Calculated properties

We ran HISS on FeCoNi₂ (P4/mmm) (under biaxial strain of +1% in the (001) plane) (remark: doubtful: it relaxed to a cell whose proportions differ from the given one's by over 8%) and found that its DOS within ~0.2 eV of EF is 0.353 states/eV per atom, its spin polarisation in the vicinity of the Fermi level is -50.13 %, its largest single-site spin moment (m_max) is 3.454 μ_B, its energy relative to the unstrained structure is 1.099 meV per atom and its half-trace of the in-plane stress tensor (compression negative) is 1.217 GPa.
We ran hybrid DFT (HSE06) on A15 Mo3Si (Pm-3n) and found that its calculated electronic band gap is 0.00 eV. When it is measured, the band gap is 0 eV (a metal, no gap).
When Rb₂ZrBr₆ (I4/m) is calculated with DFT-LDA, the average ε∞ is 3.691, the directionally averaged long-wavelength refractive index is 1.921 and the signed birefringence (nε − nω) is -0.005.
We ran PET-OMAD-S (machine-learned potential) on IrCuZnAl (I-4m2) (remark: without LO-TO splitting) and found that its maximum zone-center phonon frequency (no LO-TO splitting) is 300 cm-1.
When Ti6ReMoNi4 (I4/mmm) is calculated with SevenNet-l3i5 (machine-learned potential), the formation energy is -0.41 eV atom⁻¹.
When Ta₃WCo₂ (Fmm2) is calculated with hybrid DFT (HSE06), the DOS within ~0.2 eV of EF is 0.599 states/eV per atom, the isotropic shear modulus μ (Hill approximation) is 101.8 GPa, the E_VRH is 270.2 GPa, the ν (Hill average) is 0.327, the longitudinal wave velocity of the polycrystalline aggregate is 5.022 km/s and the shear sound speed (polycrystalline) is 2.544 km/s.
When Cd3Hg2S5 (R3m) (-2% uniaxial strain along [0001]) is calculated with hybrid DFT (HSE06), the calculated electronic band gap is 1.14 eV.
When tellurium disulfide (R3̄m) (+3.6% [112̄0] uniaxial strain) is calculated with rev-vdW-DF2 (remark: without LO-TO splitting), the maximum zone-center phonon frequency (no LO-TO splitting) is 277 cm-1.